Simulation summary

DFT-PBEsol predicts that C₄CoSc₃ in Immm has a formation energy of -0.55 eV per atom.

optB86b-vdW predicts that neutral antisite germanium on the tin sublattice (site 2 of 2) in GeMgO₄Sn₂ in Pm (32 atoms/cell) has a theoretical largest eigenvalue gap in the neighborhood of the Fermi level of 1.146 eV and a theoretical HOMO-LUMO gap of 1.146 eV.

RPBE gives Be₃SSe₃Te₂Zn₃ in P31m (remark: doubtful) a highest Γ-point phonon frequency of the simulation cell of 617.3 cm^-1.

PBE+D3(BJ) predicts that a neutral Ga interstitial in In2Ga2Se3Te in R3m (32-atom cell, from the pure elements) has a ΔE_f of 1.11 eV.

DFT-r2SCAN predicts that the (112̄0) omega-Ti surface (9.1 Å thick) has a work function Φ of 4.47 eV. When Ti (P63/mmc) is measured, the work function is 4.33 eV (clean surface in vacuum).

optB86b-vdW predicts that the (100) As₂BaCoFe surface in I4̄m2 (7.8 Å thick) (remark: doubtful: it includes the strain energy of another functional's geometry) has an E_surf of 1.31 J/m^2.

PET-MAD-S 1.6 (machine-learned potential) gives ordered Hg₀.₅Zn₀.₅S₀.₇₅Se₀.₂₅ in P3m1 a softest optical mode frequency at q = 0 (negative if unstable) of 21.16 cm^-1.

DFT-r2SCAN predicts that a neutral interstitial lithium atom in GeMg₂O₄ in P3̄m1 (28-atom supercell, referenced to the pure elements) (remark: doubtful: it includes the strain energy of another functional's geometry) has a ΔE_f of 0.21 eV.

WC gives HfTi in C2/m (remark: doubtful: it includes the strain energy of another functional's geometry) an enthalpy of mixing ΔH_mix with respect to pure P63/mmc hafnium and P63/mmc titanium of 37.35 meV/atom.

DFT-PBE predicts that a slab cut parallel to the (010) plane of NiZr (film thickness ~10 Å) has a work function Φ of 3.60 eV.

DFT-PBE predicts that the (110) GaLi₂PTe surface in P4/mmm (10.1 Å thick) (remark: doubtful: it includes the strain energy of another functional's geometry) has an E_surf of 0.22 J/m^2.

DFT-r2SCAN gives Al substituting for Ge (site 2 of 2) in Ge3N4 in P31c (1 in 12) (remark: doubtful: it includes the strain energy of another functional's geometry) a substitution energy E_sub of -0.99 eV.

DFT-PBE gives the (100) ordered W₀.₆Mo₀.₄ surface in C2/m (13.0 Å thick) a D(E) averaged from about 0.2 eV below to about 0.2 eV above E_F of 0.764 states/eV per atom.

DFT-PBEsol gives the (010) ordered Na₀.₅Li₀.₅YSe₂ surface in C2/m (8.1 Å thick) an average nearest-neighbor distance of 2.692 Å, a slab thickness d between the centres of the outermost atoms of 6.353 Å and a shortest nearest-neighbor distance of 2.555 Å.

DFT-PBE predicts that the (100) surface of MnGaGe in P4/nmm (7.9 Å film) has a net magnetization of 0.87 Bohr magnetons per atom.

SevenNet-l3i5+D3(BJ) (machine-learned potential) predicts that c-Na₃S₄Sb has a volume of 21.5 Å3/atom. In the lab, Na3S4Sb (P-421c) shows a volume of 23.39 Å³/atom (diffraction).

DFT-PBE gives the (110) surface of Mo6C5 in C2/m (13.3 Å film) an E_surf of 1.87 J/m^2.

r2SCAN+D3(BJ) predicts that a neutral zinc interstitial in SeZn in I4̄m2 ((001) biaxial strain ε = +1.2%, 32-atom cell, Se-rich limit) (remark: doubtful: it includes the strain energy of another functional's geometry) has a ΔE_f of 4.77 eV.

SevenNet-l3i5 (machine-learned potential) gives ordered Sn₀.₂₅Ge₀.₇₅S₁.₂₅Se₀.₇₅ in Cm a K_0 of 37 GPa.

DFT-PBEsol predicts that the (110) Fe₃Sn surface in Fm3̄m (6.3 Å thick) has a D(E) averaged from about 0.2 eV below to about 0.2 eV above E_F of 0.955 states/eV per atom, a spin polarization near E_F of -44.27 % and a maximum local spin moment of 2.516 Bohr magnetons.

DFT (LDA) predicts that the (100) surface of PtNiAl2 in Pmn21 (8.2 Å film) (remark: doubtful: it includes the strain energy of another functional's geometry) has an E_surf of 2.10 J/m^2.

SevenNet-l3i5 (machine-learned potential) predicts that HfO₃Sr in P4/mbm has a volume of 14.0 Å3/atom.

HSE06@PBE gives the (010) surface of orthorhombic MgSiN2 in Pna21 (16.2 Å film) a theoretical electronic band gap of 4.29 eV. Experiment gives bulk MgSiN2 (Pna21) a band gap of 5.6 eV (X-ray emission and absorption).

DFT-PBE predicts that AlInO₃ in R3c has a conduction-band effective mass of 0.27 m_0.

DFT-PBEsol predicts that GeSi2N4 in Pm has a cell length a of 7.742 Å, a unit cell dimension b of 2.968 Å and a c lattice constant of 7.768 Å.

HSE06@PBE gives a (110) film of BP (about 10 Å thick, with As for the outermost P) a theoretical electronic band gap of 1.28 eV.

DFT-PBE gives a phosphorus-on-sulfur substitution in BiS₂Tl in R3̄m (25% P doping, +1.5% biaxial strain in the (0001) plane) a cell length a of 4.219 Å, a c lattice constant of 21.11 Å, a mean dopant–neighbour distance over the 6 closest atoms of 2.922 Å and an atomic volume change ΔΩ/Ω_0 of -4.079 %.

DFT-r2SCAN gives C₅Si₆Sn in Pmm2 a D(E) averaged from about 0.4 eV below to about 0.4 eV above E_F of 0.099 states/eV per atom.

DFT-PBE predicts that CsRbSnBr2I4 in Cm has a conduction-band effective mass of 0.44 m_0.

DFT-PBEsol predicts that the (111) surface of Al2Ti in Fm-3m (10.7 Å film) (remark: doubtful: the cells may differ in a second way, such as a distortion that only some of them made, so their differences needn't come from the stated change) has an E_surf of 0.67 J/m^2.

DFT-PBEsol predicts that the (001) CaMgO₄ surface in P2₁/c (7.8 Å thick) has an electron affinity χ of 1.57 eV.

DFT-PBEsol predicts that a molybdenum-on-chromium substitution in CrN₂Ti in P4/mmm (12.5% Mo-doped) has a D(E) averaged from about 0.4 eV below to about 0.4 eV above E_F of 0.467 states/eV per atom, a spin polarization near E_F of 14.60 %, a total spin moment m_s of the cell of 15.96 Bohr magnetons and a maximum local spin moment of 2.298 Bohr magnetons.